crystal & symmetry & case & experiment & theory & V/N [Å³/atom] \\
\hline
Rh$_4$Ga$_3$Ge & P4/mmm & - & - & r2SCAN & 14 \\
cristobalite-type boron arsenate & - & -2.4% biaxial strain in the (110) plane & unstrained BAsO4 (I-4): volume = 11.26 Å³/atom (diffraction) & PET-MAD-S 1.6 (machine-learned potential) & 11 \\